* cubic strontium zirconate [Pm-3m]: AM05 volume 14.2 Å³ per atom; vs observed: SrZrO3 (Pnma): volume = 13.79 Å³/atom (diffraction)
* tetragonal Eu$_{2}$STe [P4/mmm]: PBE+U volume 32.3 Å³ per atom
* trigonal NbWMo$_{2}$S$_{8}$ [P3m1]: GFN1-xTB (tight binding) lowest optical phonon at the zone centre (negative if imaginary) 11.68 cm⁻¹
* rhombohedral gallium fluoride: GGA-PBE lowest optical phonon at the zone centre (negative if imaginary) 119.2 cm⁻¹, mean electronic relative permittivity 2.307, long-wavelength refractive index (mean over directions) 1.519, birefringence (extraordinary less ordinary index) 0.009; vs observed: refractive index = 1.457 (at 589 nm, only one index listed)
* LiSiNO [Pca21], -1.2% uniaxial strain along [010]: PBE+D3 electron effective mass 0.50 electron masses
* Sc2BiSbSe4Te2, sheet: HSE06 hybrid DFT (remark: doubtful) electron affinity 3.02 eV
* chlorargyrite (silver chloride), under biaxial strain of -3% in the (111) plane, other dimensions fixed: HSE06@PBE calculated band gap 2.31 eV; vs observed: unstrained AgCl (Fm-3m): band gap = 3.3 eV (approximate)
* Ti2CN [R-3m], +0.75% biaxial strain in the (0001) plane: GFN1-xTB (tight binding) volume 9.6 Å³ per atom
* Mg6CdZnSe8 [Cmmm], +1% biaxial strain in the (100) plane, other dimensions held: DFT-LDA mean distance to the nearest neighbour 2.695 Å, shortest distance from Zn to its first shell of neighbours 2.622 Å, longest distance from Zn to its first shell of neighbours 2.720 Å
* trigonal MgZnO$_{2}$ [P3m1], uniaxial strain ∥ [1-100]: -1.5%, transverse dimensions constant: RPBE energy relative to the unstrained cell 1.726 meV/atom, uniaxial stress, positive in tension -2.723 GPa
* NbSiO4 [P2]: vdW-DF-cx density of states within about 0.4 eV of the Fermi level 0.326 states/eV per atom
* rhombohedral Li$_{2}$I$_{3}$ [R-3c], at a pressure of 4 GPa: DFT-LDA density of states within about 0.2 eV of the Fermi level 0.504 states/eV per atom
* tetragonal NbTaC$_{2}$ [P4/mmm]: DFT-LDA density of states within about 0.2 eV of the Fermi level 0.346 states/eV per atom, mean Fermi velocity 8.459 10⁵ m/s, shear modulus (Hill average) 254.0 GPa, Young's modulus (Hill average) 613.8 GPa, elastic constant C11 667.9 GPa, elastic constant C12 264.6 GPa
* TiSeTe, sheet: rVV10 (remark: doubtful: it includes the strain energy of another functional's geometry) formation energy -0.75 eV per atom
* cubic K2SiF6 [Fm-3m], -0.8% uniaxial strain along [001]: PBE+D3 volume 14.9 Å³ per atom; vs observed: unstrained K2SiF6 (Fm-3m): volume = 14.95 Å³/atom (298 K, diffraction)
* Cr4GaSe8 [F-43m]: r2SCAN meta-GGA (remark: doubtful: it includes the strain energy of another functional's geometry) formation energy -0.48 eV per atom
* BaCaZr2O6 [I-42m], on the lattice of SrCaZr2O6: HSE06@PBE calculated smallest direct gap 5.671 eV
* trigonal Pb$_{2}$GeSn [P3m1]: GGA-PBEsol volume 32.5 Å³ per atom
* monoclinic CoNi$_{4}$Si$_{10}$ [C2/m]: GGA-PBE shortest distance from Si to its first shell of neighbours 2.315 Å, longest distance from Si to its first shell of neighbours 2.713 Å
* tetragonal InAlO$_{3}$ [I4/mcm]: HSE06@PBE calculated smallest direct gap 1.954 eV
* cubic Mn (manganese) [P4$_{1}$32]: GGA-PBEsol density of states within about 0.4 eV of the Fermi level 1.472 states/eV per atom
* orthorhombic ZrSi$_{2}$O$_{6}$ [C222], uniaxial strain ∥ [100]: +2%: PET-OMAD-S (machine-learned potential) energy relative to the unstrained cell 1.662 meV/atom, uniaxial stress, positive in tension 1.542 GPa
* hexagonal SiC$_{11}$ [P-6m2]: rev-vdW-DF2 formation energy 0.57 eV per atom
* In7As3Sb4 [Cm]: DFT-LDA (remark: doubtful: it includes the strain energy of another functional's geometry) formation energy -0.14 eV per atom